Computed values

| Compound | Space group | System | Functional | Remark | Result | experimental value |
|---|---|---|---|---|---|---|
| SnO2 | Fd-3m | (001) surface, 6.7 Å film | DFT (LDA) | - | computed direct gap E<sub>g</sub>,dir 1.169 eV | bulk SnO2 (rutile, P42/mnm): band gap = 3.6 eV (single crystal) |
| monoclinic Al2 S2 Se1 | C2/m, monoclinic | - | HSE06+D3 | - | computed direct gap E<sub>g</sub>,dir 3.186 eV; orientationally averaged effective hole mass (harmonic average) 0.620 m0 | - |
| KAs2 | C2/m | - | HISS | - | computed direct gap E<sub>g</sub>,dir 1.447 eV | - |
| LaBiO3 | P21/c | (010) surface, 12.7 Å film | hybrid DFT (HSE06) | doubtful: the cells may differ in a second way, such as a distortion that only some of them made, so their differences needn't come from the stated change | computed direct gap E<sub>g</sub>,dir 3.479 eV | - |
| orthorhombic Ge3 Sn1(001) slab | Cmcm, orthorhombic | d<sub>slab</sub> = 4.2 Å, hydrogen termination | hybrid DFT (HSE06) | - | computed direct gap E<sub>g</sub>,dir 2.611 eV | - |
| hexagonal Fr3 I1 O1 | P6<sub>3</sub>/mmc, hexagonal | - | TM | - | computed direct gap E<sub>g</sub>,dir 1.279 eV | - |
| rhombohedral Cd1 I2 | R-3m, rhombohedral | atomically thin sheet, number of layers: 2 | DFT (LDA) | - | computed direct gap E<sub>g</sub>,dir 2.503 eV | Cd1 I2 (P63mc): smallest direct gap = 3.8 eV (at an unstated temperature, by optical reflectivity, on a single crystal) |
| monoclinic Pt3 Se4 Te2 | Cm, monoclinic | atomically thin sheet, 1 layer thick | HSE06+D3(BJ) | - | computed direct gap E<sub>g</sub>,dir 1.576 eV | - |
| Ga5P2Sb3 | Imm2 | (010) surface, 10.3 Å film | HSEsol | - | computed direct gap E<sub>g</sub>,dir 1.140 eV | GaP0.40Sb0.60 (alloy, zinc blende, F-43m): band gap = 1.04 eV (film, 300 K, spectroscopic ellipsometry) |
| tetragonal As1 Ga5 P4(100) slab | I-4m2, tetragonal | d<sub>slab</sub> = 7.8 Å | hybrid DFT (HSE06) | - | computed direct gap E<sub>g</sub>,dir 2.390 eV | GaP0.8As0.2 (alloy, F-43m): smallest direct gap = 2.44 eV (polycrystal, 1e+17 carriers per cm³, 300 K, electroreflectance) |
| Fr2 Se1 | - | (110) slab, ≈15 Å thick, Fr → Cs substitution at the outermost Fr sites | hybrid DFT (HSE06) | - | computed direct gap E<sub>g</sub>,dir 2.173 eV | - |
| monoclinic Ca1 P4(010) slab | P2<sub>1</sub>/c, monoclinic | d<sub>slab</sub> = 12.9 Å | HISS | - | computed direct gap E<sub>g</sub>,dir 1.757 eV | - |
| HgS | Pmn21 | (100) surface, 15.3 Å film | LAK | - | computed direct gap E<sub>g</sub>,dir 1.256 eV | bulk HgS (P3121): band gap = 2.0 eV (red form) |
| monoclinic As1 Fr1 H1(010) slab | C2/m, monoclinic | d<sub>slab</sub> = 5.7 Å | HSEsol | - | computed direct gap E<sub>g</sub>,dir 1.162 eV | - |
| orthorhombic Ba1 Ni1 O2 | Cmcm, orthorhombic | - | hybrid DFT (HSE06) | - | computed direct gap E<sub>g</sub>,dir 2.678 eV | - |
| Hf5S7Se3 | Cm | sheet, 2 layers | HISS | - | computed direct gap E<sub>g</sub>,dir 2.114 eV; orientationally averaged effective hole mass (harmonic average) 0.270 m0 | - |
| trigonal O6 Pt1 Sr1 Te1 | P312, trigonal | - | HISS | - | computed direct gap E<sub>g</sub>,dir 5.204 eV | - |
| orthorhombic F1 O7 Ta3 | Cmmm, orthorhombic | - | hybrid DFT (HSE06) | - | computed direct gap E<sub>g</sub>,dir 4.452 eV | - |
| monoclinic Bi2 Se1 Te2 | P2<sub>1</sub>/m, monoclinic | - | LAK | - | computed direct gap E<sub>g</sub>,dir 0.852 eV | Bi2 Se1 Te2 (R-3m): band gap = 0.3 eV |
| tetragonal Hg1 Na1 P1 S4(100) slab | I-4, tetragonal | d<sub>slab</sub> = 9.5 Å | HISS | doubtful: the cells may differ in a second way, such as a distortion that only some of them made, so their differences needn't come from the stated change | computed direct gap E<sub>g</sub>,dir 4.059 eV | - |
| orthorhombic As2 Ge1 | Pbam, orthorhombic | - | HSE06+D3(BJ) | - | computed direct gap E<sub>g</sub>,dir 1.290 eV; orientationally averaged effective hole mass (harmonic average) 0.411 m0 | band gap = 1.06 eV (orthorhombic As2 Ge1 type) |
| CsSrBr3 | R3c | (11-20) surface, 12.5 Å film | hybrid DFT (HSE06) | - | computed direct gap E<sub>g</sub>,dir 5.294 eV | - |
| Cl1 Hg1 Tl1 | - | (100) slab, roughly 9 angstroms thick, using the ordered phase's crystallographic axes, outermost chlorine atoms replaced by fluorine | hybrid DFT (HSE06) | - | computed direct gap E<sub>g</sub>,dir 2.305 eV | - |
| trigonal Pd1 Pt2 Se6 | P-31m, trigonal | atomically thin sheet, number of layers: 2 | HSE06+D3(BJ) | - | computed direct gap E<sub>g</sub>,dir 0.658 eV | - |
| CsTlZn2Sb2 | P-3m1 | (11-20) surface, 11.3 Å film | HISS | - | computed direct gap E<sub>g</sub>,dir 0.998 eV | - |
| orthorhombic In1 N2 Sc1 | Pmc2<sub>1</sub>, orthorhombic | - | hybrid DFT (HSE06) | - | computed direct gap E<sub>g</sub>,dir 3.297 eV | - |
| monoclinic Bi1 In1 Sb2 Te6 | Pm, monoclinic | - | r2SCAN+D3(BJ) | doubtful: the gap is so narrow that the bands may be crossed or inverted | computed direct gap E<sub>g</sub>,dir 0.747 eV | - |
| orthorhombic Lu2 Te3(001) slab | Fddd, orthorhombic | d<sub>slab</sub> = 12.6 Å | hybrid DFT (HSE06) | - | computed direct gap E<sub>g</sub>,dir 1.852 eV | - |
| trigonal As3 Ga1 In3 P1(11-20) slab | P3m1, trigonal | d<sub>slab</sub> = 6.3 Å | HISS | - | computed direct gap E<sub>g</sub>,dir 1.833 eV | - |
| trigonal Al4 As3 P1(11-20) slab | P3m1, trigonal | d<sub>slab</sub> = 4.0 Å | SCAN+rVV10 | - | computed direct gap E<sub>g</sub>,dir 2.499 eV | - |
| Ba2Zr3O8 | C2/m | - | HSEsol | - | computed direct gap E<sub>g</sub>,dir 5.660 eV | - |
| monoclinic Ag1 Se3 Sr1 Y1(100) slab | P2<sub>1</sub>/m, monoclinic | d<sub>slab</sub> = 8.0 Å | WC | - | computed direct gap E<sub>g</sub>,dir 1.268 eV | - |